Simulation summary

crystal  symmetry  method  remark  B0 [GPa]  experimental value
BaAg5Zn2  Immm, No. 71  PET-OMAD-S (machine-learned potential)  -  65  -
LaY2Lu3N6  C2/m, No. 12  PET-MAD-S 1.6 (machine-learned potential)  -  149  -
La2Y2Ge2O  I4/mmm, No. 139  MACE-MPA-0 (machine-learned potential)  -  60  -
CsKSr2STe2  Cm, No. 8  PET-MAD-S 1.6 (machine-learned potential)  -  21  -
NbMnAs  P-62m, No. 189  PET-OMat-S (machine-learned potential)  not the ground state  133  -
Ta3TiCu6Ga2  Cm, No. 8  PET-OMat-S (machine-learned potential)  -  137  -
GaBSi4P2  I-4  DFT (LDA)  -  102  -
Cs2ZnSnTe3Se  Cm  DFT-r2SCAN  -  18  -
Li4Sr4AsP3  Pm, No. 6  PET-OMAD-S (machine-learned potential)  -  42  -
W3Al8  C2/m, No. 12  PET-MAD-S 1.6 (machine-learned potential)  -  150  -
PdAu2Sn3  R-3c  SevenNet-l3i5 (machine-learned potential)  -  76  -
Co4ZnAl5  P4/mmm, No. 123  DFT-PBEsol  -  153  -
Ag4CuIn  Amm2  PET-MAD-S 1.6 (machine-learned potential)  -  84  -
Zn3V2O8  R-3m, No. 166  DFT-r2SCAN  -  138  Zn3V2O8 (Cmce): bulk modulus = 115 GPa (powder, high-pressure XRD to 15 GPa)
GaAl4As5  I-4m2, No. 119  PET-OMAD-S (machine-learned potential)  -  67  -
SrIrZn2  P63/mmc, No. 194  SevenNet-l3i5 (machine-learned potential)  -  69  -